Relaxed structures from a DFT study of interstitial Pt in BN (F-43m)

They can include metastable forms and reference structures, such as a clean host or a free molecule. Learned potentials proposed many of the starting structures, and made any amorphous part.

A periodic cell (B64N64Pt, charge +4), relaxed in r2SCAN with forces of up to 0.39 eV/Å left:
129
Lattice="-7.2194 0 7.2194 0 7.2194 7.2194 -7.2194 7.2194 0" pbc="T T T"
B -1.766 1.77 0.042
B -7.215 7.229 0.022
B -3.562 3.519 0.094
B -5.449 5.474 0.076
B -3.585 1.81 1.81
B -5.412 3.609 1.826
B -1.786 3.584 1.834
B -7.215 5.427 1.823
B -3.608 5.403 1.827
B -8.992 7.229 1.805
B -5.414 7.214 1.816
B -7.206 9.015 1.817
N -2.699 2.7 2.716
N -4.509 4.505 2.71
N -6.309 6.314 2.715
N -8.106 8.121 2.717
B -3.559 0.064 3.559
B -5.416 1.825 3.606
B -7.198 3.608 3.616
B -3.608 3.604 3.619
B -8.96 5.439 3.585
B -5.407 5.408 3.618
B -1.81 5.402 3.621
B -7.203 7.218 3.609
B -3.602 7.19 3.613
B -9.024 9.015 3.612
B -5.399 8.973 3.577
B -7.267 10.778 3.621
N -4.511 2.7 4.511
N -6.313 4.504 4.516
N -2.706 4.505 4.518
N -8.112 6.313 4.513
N -4.507 6.312 4.515
N -9.925 8.113 4.509
N -6.303 8.123 4.513
N -8.143 9.897 4.526
B -7.197 1.791 5.436
B -3.616 1.803 5.413
B -5.406 3.604 5.418
B -1.831 3.6 5.425
B -7.198 5.408 5.412
B -3.608 5.408 5.418
B -9.008 7.225 5.394
B -5.407 7.208 5.412
B -1.791 7.197 5.438
B -7.254 8.976 5.408
B -8.904 3.505 5.51
B -0.068 5.463 5.465
B -3.559 8.939 5.485
B -10.498 5.227 5.763
B -5.788 10.878 5.768
N -6.306 2.698 6.323
N -8.097 4.489 6.336
N -4.511 4.511 6.318
N -9.909 6.332 6.337
N -6.319 6.317 6.309
N -2.701 6.314 6.323
N -11.737 8.106 6.302
N -8.138 8.103 6.31
N -4.505 8.112 6.329
N -9.939 9.919 6.32
N -8.151 11.732 6.348
N -6.37 9.827 6.403
B -7.199 3.587 7.231
B -3.616 3.611 7.217
B -5.417 5.419 7.194
B -1.812 5.426 7.232
B -10.856 7.231 7.234
B -7.231 7.208 7.203
B -3.587 7.224 7.21
B -12.635 9.02 7.223
B -9.043 9.018 7.211
B -5.402 8.991 7.249
B -8.975 5.373 7.274
B -7.29 10.844 7.293
N -8.101 2.696 8.14
N -9.911 4.487 8.142
N -6.341 4.52 8.096
N -11.729 6.317 8.134
N -8.145 6.31 8.107
N -4.504 6.353 8.081
N -13.524 8.12 8.133
N -9.941 8.112 8.11
N -6.334 8.133 8.103
N -2.689 8.115 8.132
N -11.735 9.936 8.13
N -8.14 9.924 8.13
N -4.508 9.907 8.139
N -9.921 11.736 8.12
N -6.327 11.736 8.137
N -8.11 13.537 8.129
B -5.404 7.309 8.931
B -5.459 3.625 8.977
B -7.272 5.403 8.987
B -3.551 5.467 8.952
B -9.047 7.209 9.019
B -10.846 8.995 8.994
B -7.227 9.032 9.026
B -9.003 10.847 9.006
N -11.879 11.959 9.721
N -6.478 6.41 9.829
N -8.114 4.502 9.941
N -9.922 6.303 9.928
N -11.719 8.098 9.913
N -8.137 8.123 9.917
N -4.505 8.155 9.89
N -9.865 9.889 9.854
N -6.322 9.927 9.923
N -8.113 11.728 9.93
N -9.907 13.535 9.927
N -13.509 9.944 9.952
B -5.35 5.898 10.348
B -7.27 7.255 10.833
B -8.958 8.95 10.857
B -10.446 10.402 10.978
N -11.874 13.712 11.511
N -11.566 9.755 11.65
Pt -11.801 11.753 11.644
N -8.125 6.318 11.737
N -9.895 8.085 11.748
N -6.342 8.14 11.72
N -8.093 9.896 11.747
N -9.781 11.671 11.781
N -13.717 11.603 11.924
B -5.459 7.262 12.614
N -8.105 8.11 13.55
N -13.527 13.536 13.533
N -9.898 9.891 13.57
N -11.729 11.704 13.679

A periodic cell (B64N64Pt, charge +2), relaxed in r2SCAN with forces of up to 0.70 eV/Å left:
129
Lattice="-7.2194 0 7.2194 0 7.2194 7.2194 -7.2194 7.2194 0" pbc="T T T"
B -0.027 0.021 0.048
B -1.795 1.795 0.008
B -3.576 3.546 0.06
B -5.438 5.434 0.098
B -1.797 0.011 1.804
B -3.597 1.842 1.772
B -5.415 3.617 1.816
B -1.794 3.606 1.811
B -7.233 5.422 1.825
B -3.603 5.412 1.825
B -5.421 7.226 1.825
B -7.222 9.023 1.808
N -2.695 2.719 2.703
N -4.51 4.514 2.711
N -6.321 6.319 2.715
N -8.119 8.129 2.71
B -3.509 0.202 3.485
B -1.773 1.836 3.601
B -5.427 1.857 3.585
B -7.224 3.619 3.612
B -3.603 3.618 3.611
B -0.025 3.575 3.593
B -9.014 5.424 3.617
B -5.414 5.416 3.615
B -1.803 5.41 3.613
B -7.219 7.22 3.612
B -3.608 7.213 3.617
B -5.422 9.002 3.602
N -4.508 2.714 4.51
N -6.319 4.513 4.511
N -2.701 4.513 4.514
N -8.124 6.318 4.514
N -4.511 6.316 4.513
N -6.323 8.118 4.515
N -9.853 8.195 4.525
N -8.131 9.918 4.523
B -7.251 1.831 5.421
B -3.589 1.856 5.439
B -8.976 3.558 5.424
B -5.417 3.614 5.414
B -1.817 3.612 5.43
B -7.215 5.411 5.413
B -3.606 5.417 5.413
B -9.002 7.225 5.413
B -5.413 7.215 5.412
B -1.802 7.221 5.424
B -7.239 8.995 5.426
B -3.599 9.002 5.422
B -5.449 0.283 5.469
B -5.492 10.64 5.452
B -7.32 12.609 5.493
B -10.526 5.192 5.632
N -6.322 2.711 6.317
N -8.115 4.502 6.318
N -4.509 4.512 6.311
N -9.895 6.312 6.343
N -6.319 6.316 6.311
N -2.702 6.319 6.315
N -8.128 8.113 6.325
N -4.51 8.12 6.315
N -9.921 9.942 6.33
N -11.722 8.203 6.394
N -6.341 9.866 6.373
N -8.167 11.725 6.37
B -7.222 3.599 7.21
B -3.61 3.615 7.218
B -5.415 5.413 7.193
B -1.816 5.421 7.238
B -7.222 7.216 7.212
B -3.594 7.23 7.201
B -9.028 9.023 7.232
B -5.413 9.005 7.235
B -8.994 5.401 7.251
B -10.837 7.226 7.251
B -12.643 9.048 7.255
B -7.24 10.822 7.256
N -8.118 2.706 8.123
N -9.913 4.503 8.137
N -6.325 4.501 8.089
N -11.73 6.322 8.147
N -8.131 6.312 8.11
N -4.5 6.33 8.088
N -13.543 8.133 8.142
N -9.925 8.115 8.13
N -6.324 8.126 8.108
N -2.701 8.127 8.116
N -11.731 9.912 8.108
N -8.132 9.921 8.139
N -4.508 9.925 8.126
N -9.916 11.737 8.114
N -6.331 11.73 8.146
N -8.138 13.545 8.145
B -5.425 3.549 8.945
B -5.396 7.275 8.943
B -7.262 5.399 8.96
B -3.564 5.431 8.952
B -9.028 7.214 9.031
B -10.832 9.013 9.028
B -7.225 9.027 9.03
B -9.027 10.83 9.033
N -11.694 11.65 9.745
N -6.354 6.337 9.798
N -4.513 8.204 9.834
N -8.113 4.513 9.921
N -9.921 6.313 9.933
N -11.731 8.118 9.932
N -8.12 8.112 9.928
N -13.533 9.922 9.92
N -9.928 9.915 9.93
N -6.327 9.945 9.919
N -8.134 11.738 9.934
N -9.939 13.554 9.93
B -5.367 5.415 10.205
B -7.234 7.228 10.838
B -9.023 9.013 10.833
B -10.818 10.793 10.822
N -8.111 6.304 11.738
N -9.921 8.116 11.733
N -6.376 8.197 11.72
N -11.743 9.901 11.733
N -8.121 9.92 11.73
N -9.859 11.672 11.745
N -11.645 14.31 11.696
N -13.727 11.532 11.893
Pt -12.232 12.715 11.999
N -8.126 8.126 13.545
N -9.915 9.906 13.545
N -13.588 13.569 13.627
N -11.698 11.663 13.663

A periodic cell (B64N64Pt), relaxed in r2SCAN with forces of up to 0.44 eV/Å left:
129
Lattice="-7.2194 0 7.2194 0 7.2194 7.2194 -7.2194 7.2194 0" pbc="T T T"
B -5.408 5.418 0.026
B -3.598 3.568 0.055
B -5.42 3.613 1.809
B -1.802 3.598 1.822
B -7.227 5.413 1.814
B -3.608 5.409 1.815
B -9.028 7.216 1.81
B -5.426 7.205 1.802
B -7.242 9.006 1.816
N -2.713 2.704 2.715
N -4.516 4.511 2.711
N -6.32 6.311 2.711
N -8.13 8.114 2.715
B -3.685 0.096 3.59
B -7.228 3.608 3.623
B -3.616 3.606 3.615
B -0.025 3.618 3.608
B -5.421 5.41 3.616
B -1.814 5.417 3.616
B -7.213 7.226 3.62
B -3.615 7.211 3.61
B -9.032 9.017 3.615
B -5.457 8.97 3.598
B -8.93 5.437 3.684
N -4.523 2.707 4.515
N -6.32 4.51 4.522
N -2.713 4.511 4.513
N -4.516 6.313 4.513
N -8.071 6.362 4.534
N -9.944 8.121 4.518
N -6.325 8.109 4.512
N -8.129 9.924 4.511
B -7.248 1.823 5.427
B -3.623 1.799 5.419
B -5.424 3.602 5.424
B -1.81 3.606 5.413
B -7.195 5.415 5.447
B -3.616 5.41 5.42
B -9.009 7.237 5.424
B -5.413 7.217 5.421
B -1.822 7.223 5.428
B -7.213 9.033 5.411
B -3.608 9.001 5.41
B -5.498 0.103 5.488
B -8.922 3.537 5.5
B -0.055 5.429 5.457
B -10.508 5.257 5.765
N -6.326 2.699 6.325
N -4.516 4.503 6.318
N -6.304 6.32 6.329
N -2.716 6.313 6.321
N -11.743 8.126 6.334
N -8.11 8.137 6.316
N -4.512 8.117 6.32
N -9.925 9.915 6.303
N -6.305 9.942 6.302
N -8.135 11.731 6.324
N -8.045 4.492 6.398
N -9.871 6.374 6.404
B -5.427 1.775 7.202
B -5.418 5.404 7.228
B -10.832 7.227 7.234
B -7.211 7.228 7.22
B -3.614 7.213 7.228
B -9.018 9.025 7.212
B -5.411 9.034 7.213
B -1.816 9.002 7.24
B -10.831 10.798 7.196
B -7.211 10.834 7.214
B -9.017 12.626 7.213
B -7.239 14.43 7.241
B -7.202 3.599 7.25
B -8.961 5.412 7.282
N -11.752 9.847 8.044
N -8.128 2.692 8.136
N -9.908 4.502 8.147
N -6.335 4.501 8.116
N -11.73 6.315 8.13
N -8.109 6.324 8.137
N -4.518 6.301 8.123
N -13.554 8.107 8.127
N -9.921 8.107 8.108
N -6.318 8.135 8.108
N -2.715 8.114 8.13
N -8.11 9.928 8.11
N -4.513 9.92 8.134
N -9.884 11.71 8.069
N -6.321 11.734 8.127
N -8.13 13.53 8.129
B -5.49 3.527 8.923
B -10.808 12.56 8.932
B -7.234 5.414 9.018
B -9.026 7.219 9.027
B -5.423 7.238 9.008
B -10.834 8.964 8.962
B -7.22 9.035 9.017
B -3.62 9.032 9.018
B -9.009 10.822 9.01
N -11.652 11.426 9.552
N -8.131 4.515 9.928
N -9.929 6.316 9.928
N -6.404 6.375 9.87
N -11.741 8.096 9.909
N -8.139 8.136 9.919
N -4.535 8.176 9.882
N -9.871 9.841 9.872
N -13.568 9.906 9.92
N -6.331 9.941 9.924
N -8.124 11.726 9.942
N -9.909 13.556 9.908
B -10.987 10.485 10.509
B -7.281 7.284 10.833
B -9.018 9.012 10.833
B -5.447 9.052 10.831
B -5.76 5.736 10.983
Pt -11.27 12.193 11.272
N -12.042 13.913 11.644
N -8.149 6.337 11.74
N -9.929 8.115 11.73
N -11.763 9.814 11.684
N -8.117 9.909 11.744
N -6.398 8.2 11.751
N -13.648 11.779 11.761
N -9.553 11.814 12.039
B -12.605 10.858 12.605
N -8.138 8.117 13.551
N -9.921 9.897 13.557
N -11.686 11.7 13.647
N -13.558 13.543 13.563

A periodic cell (B64N64Pt, charge -2), relaxed in r2SCAN with forces of up to 0.48 eV/Å left:
129
Lattice="-7.2194 0 7.2194 0 7.2194 7.2194 -7.2194 7.2194 0" pbc="T T T"
B -5.73 5.586 0.313
B -3.61 1.838 1.783
B -3.634 5.421 1.817
B -9.048 7.22 1.837
B -5.429 7.25 1.855
N -2.697 2.72 2.707
N -4.522 4.513 2.711
N -6.342 6.322 2.738
N -8.12 8.133 2.717
B -3.608 3.623 3.601
B -0.003 3.607 3.607
B -5.423 5.417 3.613
B -7.23 7.222 3.623
B -9.012 9.032 3.618
N -4.508 2.74 4.487
N -6.321 4.511 4.508
N -2.709 4.518 4.51
N -8.117 6.309 4.511
N -4.514 6.317 4.513
N -9.903 8.135 4.5
N -6.318 8.121 4.515
N -8.122 9.925 4.513
B -5.243 0.312 5.1
B -3.58 1.855 5.401
B -5.413 3.613 5.407
B -7.217 5.407 5.417
B -3.607 5.416 5.417
B -9.013 7.198 5.421
B -5.414 7.223 5.417
B -1.8 7.221 5.42
B -7.22 9.026 5.42
B -5.337 10.725 5.405
B -9.034 10.813 5.424
B -0.108 5.406 5.493
B -10.516 5.101 5.583
N -6.317 2.712 6.306
N -8.091 4.489 6.319
N -4.513 4.515 6.314
N -6.316 6.316 6.316
N -2.71 6.317 6.322
N -8.122 8.12 6.313
N -4.506 8.12 6.316
N -11.69 8.252 6.26
N -9.918 9.938 6.311
N -6.312 9.915 6.319
N -8.185 11.675 6.333
N -9.796 6.264 6.355
B -10.927 7.124 7.122
B -8.995 1.783 7.22
B -5.409 1.815 7.196
B -7.207 3.601 7.222
B -8.977 5.402 7.249
B -5.414 5.416 7.223
B -7.226 7.22 7.217
B -3.604 7.225 7.226
B -9.041 9.008 7.219
B -5.41 9.03 7.221
B -10.832 10.823 7.22
B -7.236 10.812 7.226
B -0.124 7.268 7.291
B -3.54 10.708 7.266
B -9.048 12.629 7.251
N -8.111 2.709 8.13
N -9.917 4.502 8.142
N -6.313 4.512 8.119
N -8.112 6.313 8.129
N -4.514 6.324 8.119
N -13.547 8.144 8.131
N -9.942 8.108 8.105
N -6.325 8.128 8.104
N -2.703 8.127 8.125
N -11.734 9.927 8.116
N -8.138 9.91 8.118
N -4.508 9.914 8.135
N -9.945 11.724 8.127
N -6.387 11.68 8.211
N -8.212 13.552 8.211
N -11.79 6.357 8.251
B -9.018 3.619 9.036
B -7.237 5.423 9.015
B -3.609 5.42 9.03
B -9.042 7.219 9.007
B -5.42 7.251 9.004
B -14.431 9.036 9.031
B -10.831 9.007 9.007
B -7.234 9.023 9.014
B -12.63 10.828 9.024
B -9.036 10.816 9.023
B -5.425 10.824 9.027
B -7.275 12.631 9.073
N -4.499 8.214 9.836
N -8.125 4.514 9.924
N -9.931 6.315 9.925
N -6.375 6.333 9.863
N -11.737 8.132 9.934
N -8.14 8.118 9.909
N -13.535 9.927 9.922
N -9.93 9.912 9.909
N -6.332 9.941 9.905
N -11.728 11.735 9.911
N -8.144 11.718 9.938
N -9.911 13.543 9.911
B -5.424 5.492 10.724
B -3.564 7.289 10.707
B -9.025 5.419 10.828
B -10.83 7.216 10.823
B -7.237 7.226 10.816
B -12.627 9.015 10.813
B -9.026 9.012 10.817
B -5.419 9.071 10.778
B -10.822 10.815 10.812
B -7.226 10.823 10.824
B -9.022 12.626 10.824
N -11.825 13.815 11.284
N -8.137 6.32 11.733
N -9.922 8.104 11.721
N -6.37 8.212 11.661
N -11.715 9.864 11.673
N -8.109 9.903 11.717
N -13.574 11.695 11.693
N -9.835 11.664 11.676
B -10.799 9 12.629
B -7.226 9.024 12.624
B -8.976 10.775 12.63
Pt -12.252 13.018 13.02
N -11.447 11.289 13.44
N -8.136 8.139 13.54
N -9.837 9.836 13.55
N -13.983 13.446 13.815

A periodic cell (B64N64Pt, charge -1, net moment 1 μB), relaxed in r2SCAN with forces of up to 0.20 eV/Å left:
129
Lattice="-7.2194 0 7.2194 0 7.2194 7.2194 -7.2194 7.2194 0" pbc="T T T"
B -5.403 5.411 0.021
B -3.6 3.573 0.055
B -1.807 0 1.806
B -1.802 3.6 1.824
B -3.609 5.408 1.816
B -5.426 7.202 1.804
B -7.239 9.01 1.818
N -2.714 2.703 2.716
N -4.517 4.508 2.714
N -6.323 6.308 2.712
N -8.128 8.118 2.714
B -3.69 0.097 3.597
B -7.23 3.605 3.623
B -3.617 3.603 3.618
B -0.02 3.621 3.616
B -5.423 5.409 3.618
B -1.815 5.417 3.618
B -7.215 7.228 3.622
B -3.618 7.21 3.61
B -9.032 9.017 3.618
B -5.453 8.971 3.601
B -8.928 5.428 3.69
N -4.524 2.705 4.516
N -6.321 4.508 4.523
N -2.715 4.509 4.516
N -4.518 6.311 4.516
N -8.068 6.364 4.535
N -9.942 8.124 4.52
N -6.329 8.107 4.513
N -8.129 9.923 4.513
B -5.425 3.6 5.426
B -3.617 5.409 5.423
B -9.013 7.233 5.427
B -5.416 7.218 5.422
B -1.824 7.223 5.426
B -10.841 9.015 5.421
B -7.212 9.033 5.416
B -3.615 9.006 5.404
B -9.027 10.824 5.417
B -5.496 0.108 5.479
B -8.917 3.546 5.497
B -7.198 5.414 5.451
B -0.053 5.424 5.453
B -10.518 5.253 5.751
N -6.327 2.698 6.326
N -4.517 4.501 6.32
N -6.305 6.32 6.329
N -2.717 6.313 6.321
N -11.743 8.127 6.335
N -8.111 8.135 6.319
N -4.514 8.117 6.32
N -9.925 9.914 6.304
N -6.306 9.939 6.305
N -8.137 11.731 6.327
N -8.042 4.493 6.405
N -9.864 6.369 6.414
B -5.42 5.404 7.23
B -10.829 7.222 7.233
B -7.213 7.227 7.223
B -3.617 7.214 7.229
B -12.643 8.991 7.204
B -9.018 9.023 7.214
B -5.415 9.033 7.212
B -1.818 9.006 7.235
B -10.831 10.795 7.199
B -7.212 10.831 7.212
B -9.017 12.623 7.216
B -7.235 14.427 7.239
B -7.203 3.602 7.254
B -8.97 5.413 7.279
N -11.751 9.839 8.041
N -8.13 2.692 8.138
N -6.337 4.502 8.115
N -11.73 6.312 8.132
N -8.108 6.325 8.139
N -4.522 6.304 8.119
N -13.552 8.105 8.128
N -9.92 8.104 8.107
N -6.32 8.134 8.109
N -2.715 8.118 8.125
N -8.11 9.926 8.11
N -4.514 9.916 8.136
N -9.881 11.709 8.068
N -6.321 11.731 8.127
N -8.127 13.53 8.126
N -9.91 4.502 8.154
B -5.479 3.531 8.917
B -3.598 5.337 8.931
B -7.233 5.416 9.023
B -9.026 7.219 9.027
B -5.428 7.233 9.012
B -10.831 8.967 8.971
B -7.223 9.033 9.019
B -3.622 9.03 9.017
B -9.012 10.818 9.014
B -5.421 10.829 9.028
B -7.228 12.628 9.032
N -11.649 11.433 9.522
N -8.132 4.514 9.932
N -9.93 6.315 9.929
N -6.415 6.38 9.874
N -11.742 8.09 9.909
N -8.141 8.138 9.919
N -4.536 8.178 9.879
N -9.876 9.832 9.865
N -13.566 9.907 9.921
N -6.33 9.94 9.924
N -8.121 11.724 9.94
N -9.895 13.57 9.892
B -10.993 10.499 10.519
B -7.279 7.276 10.831
B -9.022 9.015 10.829
B -5.45 9.047 10.831
B -5.747 5.726 10.99
Pt -11.227 12.242 11.231
N -12.037 13.94 11.644
N -8.155 6.335 11.741
N -9.933 8.113 11.728
N -11.774 9.809 11.686
N -8.117 9.908 11.743
N -6.407 8.204 11.752
N -13.655 11.775 11.771
N -9.524 11.814 12.031
B -7.253 9.042 12.644
B -12.59 10.873 12.59
N -8.139 8.116 13.551
N -9.923 9.899 13.555
N -13.556 13.542 13.563
N -11.687 11.69 13.655

A periodic cell (B64N64Pt, charge +1, net moment 1 μB), relaxed in r2SCAN with forces of up to 0.49 eV/Å left:
129
Lattice="-7.2194 0 7.2194 0 7.2194 7.2194 -7.2194 7.2194 0" pbc="T T T"
B -1.799 1.792 0.01
B -7.242 7.227 0.049
B -3.585 3.554 0.072
B -5.434 5.422 0.096
B -3.604 1.831 1.787
B -5.42 3.608 1.823
B -1.798 3.606 1.817
B -7.236 5.415 1.83
B -3.607 5.409 1.829
B -9.022 7.224 1.813
B -5.423 7.222 1.828
B -7.223 9.019 1.813
N -2.699 2.717 2.707
N -4.514 4.509 2.718
N -6.324 6.314 2.721
N -8.12 8.125 2.712
B -3.514 0.191 3.53
B -5.425 1.837 3.596
B -7.228 3.611 3.62
B -3.606 3.611 3.615
B -9.024 5.42 3.624
B -5.419 5.412 3.62
B -1.803 5.407 3.618
B -7.225 7.218 3.616
B -3.611 7.212 3.622
B -5.426 9.005 3.61
B -8.997 9.051 3.614
B -7.262 10.78 3.615
N -4.51 2.709 4.516
N -6.323 4.509 4.517
N -2.706 4.509 4.519
N -8.128 6.316 4.518
N -4.515 6.313 4.518
N -6.328 8.115 4.52
N -9.841 8.204 4.515
N -8.147 9.904 4.521
B -5.42 3.607 5.419
B -7.223 5.409 5.417
B -3.608 5.413 5.418
B -9.014 7.23 5.412
B -5.418 7.215 5.417
B -1.801 7.215 5.425
B -7.246 8.996 5.431
B -3.604 9.004 5.426
B -10.808 9.063 5.439
B -9.039 10.823 5.435
B -5.42 0.24 5.461
B -5.491 10.65 5.477
B -7.316 12.591 5.494
B -10.589 5.221 5.615
N -6.326 2.706 6.319
N -8.124 4.501 6.319
N -4.513 4.509 6.315
N -9.909 6.316 6.343
N -6.324 6.315 6.314
N -2.704 6.316 6.318
N -8.134 8.111 6.33
N -4.514 8.118 6.319
N -9.926 9.937 6.337
N -11.729 8.202 6.405
N -6.347 9.858 6.385
N -8.176 11.72 6.38
B -7.229 3.596 7.21
B -9.011 5.405 7.246
B -5.419 5.411 7.197
B -7.23 7.215 7.215
B -3.597 7.228 7.204
B -9.033 9.019 7.238
B -5.419 9.005 7.243
B -10.832 10.828 7.223
B -9.036 12.633 7.243
B -10.843 7.226 7.251
B -12.644 9.042 7.256
B -7.245 10.816 7.263
N -8.122 2.702 8.126
N -9.913 4.503 8.147
N -6.333 4.498 8.086
N -8.143 6.311 8.107
N -4.503 6.33 8.086
N -13.545 8.128 8.147
N -9.93 8.115 8.137
N -6.328 8.129 8.11
N -2.704 8.123 8.121
N -11.737 9.909 8.112
N -8.137 9.916 8.147
N -4.512 9.916 8.139
N -9.915 11.733 8.115
N -11.733 6.32 8.155
N -6.336 11.722 8.156
N -8.141 13.538 8.151
B -5.429 3.553 8.947
B -5.403 7.279 8.947
B -7.269 5.4 8.957
B -3.565 5.425 8.953
B -9.033 7.213 9.035
B -10.838 9.013 9.034
B -7.229 9.023 9.037
B -9.032 10.826 9.04
N -11.695 11.658 9.716
N -6.371 6.356 9.766
N -8.118 4.511 9.925
N -9.925 6.311 9.939
N -11.736 8.116 9.938
N -8.126 8.11 9.934
N -4.513 8.188 9.855
N -13.537 9.921 9.925
N -9.935 9.915 9.935
N -6.33 9.936 9.929
N -8.138 11.732 9.941
N -9.94 13.548 9.935
B -5.37 5.449 10.178
B -7.225 7.218 10.837
B -9.028 9.012 10.839
B -10.834 10.806 10.826
N -8.113 6.299 11.741
N -9.924 8.113 11.739
N -6.364 8.176 11.727
N -11.748 9.896 11.741
N -8.125 9.914 11.737
N -9.871 11.676 11.752
N -11.592 14.258 11.769
N -13.781 11.493 11.911
Pt -12.291 12.637 11.941
B -7.244 9.035 12.64
B -8.99 10.781 12.645
N -8.125 8.118 13.548
N -9.919 9.904 13.551
N -13.584 13.552 13.635
N -11.698 11.654 13.697

A periodic cell (B64N64Pt, charge +3, net moment 1 μB), relaxed in r2SCAN with forces of up to 0.57 eV/Å left:
129
Lattice="-7.2194 0 7.2194 0 7.2194 7.2194 -7.2194 7.2194 0" pbc="T T T"
B -1.77 1.777 0.04
B -7.209 7.227 0.022
B -3.576 3.534 0.118
B -5.437 5.462 0.102
B -3.587 1.807 1.815
B -5.415 3.604 1.834
B -1.781 3.589 1.841
B -7.221 5.424 1.829
B -3.603 5.406 1.836
B -8.993 7.227 1.806
B -5.413 7.216 1.821
N -2.696 2.699 2.72
N -4.51 4.505 2.716
N -6.313 6.315 2.72
N -8.105 8.123 2.716
B -3.564 0.053 3.556
B -5.416 1.817 3.608
B -7.205 3.605 3.62
B -3.605 3.603 3.621
B -8.975 5.428 3.595
B -5.41 5.41 3.621
B -1.802 5.404 3.625
B -7.207 7.22 3.614
B -3.599 7.197 3.617
B -9.023 9.011 3.616
B -7.256 10.785 3.645
N -4.512 2.699 4.511
N -6.316 4.505 4.517
N -2.704 4.505 4.519
N -8.118 6.311 4.513
N -4.507 6.315 4.516
N -9.927 8.108 4.508
N -6.305 8.126 4.513
N -8.144 9.894 4.527
B -7.199 1.79 5.432
B -3.616 1.796 5.412
B -5.408 3.604 5.418
B -7.206 5.408 5.414
B -3.605 5.411 5.417
B -9.02 7.213 5.399
B -5.408 7.217 5.411
B -1.787 7.2 5.435
B -7.244 8.987 5.414
B -9.045 10.817 5.428
B -8.923 3.519 5.502
B -0.06 5.454 5.47
B -3.563 8.956 5.478
B -10.586 5.217 5.754
B -5.724 10.915 5.8
N -6.308 2.697 6.32
N -8.104 4.49 6.334
N -4.511 4.513 6.315
N -9.922 6.31 6.339
N -6.321 6.321 6.303
N -2.698 6.317 6.319
N -11.737 8.099 6.301
N -8.139 8.101 6.31
N -4.503 8.123 6.321
N -9.939 9.916 6.317
N -6.359 9.842 6.403
N -8.153 11.732 6.353
B -7.208 3.593 7.223
B -3.612 3.608 7.212
B -5.419 5.426 7.188
B -1.806 5.423 7.228
B -10.853 7.222 7.235
B -7.233 7.208 7.203
B -3.587 7.238 7.197
B -12.634 9.016 7.218
B -9.042 9.014 7.21
B -5.403 8.997 7.249
B -8.988 5.377 7.269
B -7.283 10.838 7.29
N -8.101 2.699 8.141
N -6.353 4.519 8.079
N -8.146 6.309 8.106
N -4.498 6.375 8.052
N -13.524 8.122 8.136
N -9.94 8.11 8.109
N -6.334 8.134 8.101
N -2.688 8.117 8.132
N -11.734 9.93 8.117
N -8.139 9.919 8.13
N -9.912 11.736 8.104
N -8.109 13.537 8.13
N -9.904 4.488 8.161
N -11.729 6.325 8.152
N -4.509 9.898 8.157
N -6.335 11.733 8.155
B -3.553 5.47 8.918
B -5.403 7.307 8.925
B -5.449 3.64 8.955
B -7.268 5.402 8.984
B -9.044 7.208 9.02
B -14.421 9.025 9.039
B -10.844 8.996 8.994
B -7.227 9.028 9.027
B -9.004 10.844 9.004
N -11.858 11.967 9.618
N -6.464 6.403 9.824
N -8.107 4.503 9.949
N -9.918 6.306 9.936
N -11.719 8.098 9.913
N -8.133 8.117 9.918
N -4.504 8.152 9.89
N -9.859 9.883 9.854
N -6.324 9.923 9.929
N -8.119 11.726 9.934
N -9.908 13.532 9.918
N -13.502 9.953 9.952
B -5.33 5.863 10.325
B -7.261 7.246 10.83
B -12.612 8.979 10.799
B -8.963 8.955 10.849
B -10.464 10.43 10.963
N -11.869 13.705 11.505
N -11.568 9.75 11.647
Pt -11.82 11.725 11.586
N -8.119 6.319 11.741
N -9.892 8.088 11.749
N -6.34 8.135 11.721
N -8.097 9.894 11.749
N -9.785 11.661 11.79
N -13.726 11.603 11.954
B -5.456 7.248 12.608
N -13.522 13.532 13.543
N -8.104 8.112 13.551
N -9.904 9.898 13.579
N -11.732 11.699 13.768
